Simulation summary

| formula | space group | functional | volume per atom [Å³/atom] | expt. |
|---|---|---|---|---|
| FeGeTe3 | R-3 | r2SCAN+rVV10 | 27.4 | - |
| Ba3MoS6 (barium molybdenum sulfide) | P1 | r2SCAN | 28.7 | - |
| TaNb8Ge (tantalum niobium germanide) | R-3m | r2SCAN | 17.7 | - |
| Ca4TiAs4 (calcium titanium arsenide) | C2/c | r2SCAN | 23.0 | - |
| Ag4MnO3S | P-1 | r2SCAN+rVV10 | 14.4 | - |
| CuMgAlTe3 (copper magnesium aluminum telluride) | P2221 | r2SCAN+rVV10 | 29.0 | - |
| Y3Sc4Rh6B8 | P6/mmm | r2SCAN | 13.6 | - |
| Hf9Zr5Ge2O32 | P1 | HSE06 | 11.6 | - |
| intermetallic Mn7Ir4Pt | P-4m2 | r2SCAN | 13.9 | - |
| VCu2Zn | P4/mmm | r2SCAN | 12.6 | - |
| Mg3O2S | Pmm2 | r2SCAN+rVV10 | 14.1 | - |
| V2O3 | C2/c | r2SCAN+U | 10.1 | volume = 10.01 Å³/atom (diffraction) |
| PtIrBr7 | P-1 | r2SCAN+rVV10 | 27.0 | - |
| MoO | I4132 | r2SCAN | 11.6 | - |
| YZrAsS5 | P21 | r2SCAN+rVV10 | 20.4 | - |
| CsFe(O2)2 | I41/a | r2SCAN+U | 16.4 | - |
| Th2PTe | R-3m | r2SCAN+rVV10 | 28.1 | - |
| MgO | Fm-3m | r2SCAN0 | 9.1 | volume = 9.33 Å³/atom (diffraction) |
| Sc2V5Fe4Ni2Sb7 | I-4m2 | PBEsol | 16.9 | - |
| TbZrVO6 | P-1 | r2SCAN | 11.7 | - |
| In3GaAl4As8 (indium gallium aluminum arsenide) | P-42m | r2SCAN | 24.8 | - |
| Zn2MoSiN4 | Pm | r2SCAN | 10.5 | - |
| AcTiO3 (actinium titanium oxide) | Pm-3m | r2SCAN | 12.8 | - |
| RbNdTa2O6 | P1 | r2SCAN | 15.6 | - |